hybrid DFT (HSE06) run on scheelite-type potassium perrhenate finished: computed bandgap = 5.67 eV
hybrid DFT (HSE06) run on Al2Ge2O7 (C2/m) finished: computed bandgap = 5.74 eV
r²SCAN, averaged at 300 K run on Ba1 Cd2 P2 (P-3m1) finished: mean hole effective mass m_h* = 0.43 m_0
DFT (r2SCAN) run on LaBiSb2O8 (C2) finished: ρ = 7.54 g/cm³, energy relative to competing phases = 15 meV/atom, cohesive energy = 4.87 eV per atom
DFT (r2SCAN) run on K2 Se4 Sn1 Zn1 (I-42m) (remark: without LO-TO splitting) finished: highest optical phonon frequency at Γ = 253 1/cm
r²SCAN+rVV10 run on Cd6 Rb1 (P-31m) finished: atomic volume = 29.6 Å3/atom
hybrid DFT (HSE06) run on Ga1 In1 Sr1 Te4 (I222) finished: computed smallest direct gap = 1.54 eV, ρ = 5.35 g/cm³, energy relative to competing phases = 23 meV/atom
DFT (r2SCAN) run on Cs2 Sb2 Si1 (Ibam) finished: heat of formation = -0.46 eV per atom
DFT (r2SCAN) run on bismuth diselenide (C2/m) finished: total magnetic moment per atom = 0.00 μ_B/atom
DFT (r2SCAN) run on O12 W1 Y6 (R-3) finished: heat of formation = -3.63 eV per atom; vs lab value: formation enthalpy = -6694 kJ/mol
DFT (r2SCAN) run on NaPtH (P4/mmm) finished: ρ = 9.51 g/cm³, energy relative to competing phases = 234 meV/atom, cohesive energy = 3.22 eV per atom, density of states at the Fermi level = 0.21 per eV per atom
DFT (r2SCAN) run on SrAl2O4 (P21) finished: heat of formation = -3.32 eV per atom; vs lab value: formation enthalpy = -2325 kJ/mol, or -3.442 eV/atom (298 K, Barin's thermochemical tables)
rev-vdW-DF2 run on F2 O1 Zn2 (R3m) finished: ρ = 4.76 g/cm³, energy relative to competing phases = 144 meV/atom
r²SCAN+D4 run on bismuth chloride (Pnma) finished: ρ = 4.92 g/cm³, energy relative to competing phases = -259 meV/atom; vs lab value: BiCl3 (Pna21): density = 4.75 g/cm³ (printed as specific gravity)
r²SCAN+rVV10 run on In2 Sc1 Sn4 Y1 (I4/mmm) finished: ρ = 7.16 g/cm³, energy relative to competing phases = 59 meV/atom, cohesive energy = 3.87 eV per atom, density of states at the Fermi level = 0.45 per eV per atom
r²SCAN+rVV10 run on K3 S2 Se2 Ta1 (Fmm2) finished: ε_s = 7.0
hybrid DFT (HSE06) run on Rb3KAuCl3 (Amm2) finished: computed smallest direct gap = 2.78 eV
DFT (r2SCAN) run on Al2 Ca1 P2 (R-3m) finished: heat of formation = -0.89 eV per atom
DFT (r2SCAN) run on Ba1 Cl6 Zn2 (P2) finished: ε_∞ = 2.90
at 0 K, r²SCAN run on Lu1 Na1 O6 Ti2 (Pmn21) finished: largest clamped electro-optic coefficient = 37.23 pm/V, maximum clamped electro-optic figure of merit n³r/ε (ε along the field) = 9.87 pm/V, max. n³r^S = 450.0 pm/V
DFT (PBE) run on Li2PbO2 (P-3m1) finished: total magnetic moment per atom = 0.00 μ_B/atom
DFT (r2SCAN) run on Cs1 Nb3 O12 Se1 Te1 (P63) finished: ε_∞ = 4.14, frequency of the softest optical mode at the Brillouin-zone center = 39 1/cm, maximum zone-center phonon frequency with LO-TO splitting = 919 1/cm, mean infrared-active phonon frequency = 137 1/cm
r²SCAN+rVV10 run on Na2CoTe2F (P-3m1) finished: heat of formation = -1.22 eV per atom
r²SCAN, of the electrons alone, at long wavelengths run on O8 Si1 Zr3 (I-42m) finished: refraction index = 2.149, birefringence = 0.069
HSE06+D3 run on I1 In1 Te1 (Cmc21) finished: heat of formation = -0.48 eV per atom
DFT (r2SCAN) run on H4 Hf1 Ta1 (I41/amd) finished: heat of formation = -0.31 eV per atom
DFT (r2SCAN) run on SrZnGe (P63/mmc) finished: atomic volume = 24.4 Å3/atom
r²SCAN+rVV10 run on Hf2Cl7 (C2) finished: computed smallest direct gap = 1.24 eV
r²SCAN, of the electrons alone run on Au2 Cu1 K1 S2 (P2/c) finished: refraction index = 2.409, birefringence = 0.598
r²SCAN+rVV10 run on Ti5Te4 (I4/m) finished: max. atomic moment = 0.75 μB, saturation magnetization = 0.00 T, abs(P(E_F)) = 0.0 %, energy of the lowest non-ferromagnetic order relative to the ferromagnetic state = -11.6 meV per magnetic atom
r²SCAN+rVV10 run on Na3 Pa1 Te4 (I-43m) finished: heat of formation = -0.90 eV per atom
hybrid DFT (HSE06) run on AgPbOBr (P4/nmm) finished: computed bandgap = 1.19 eV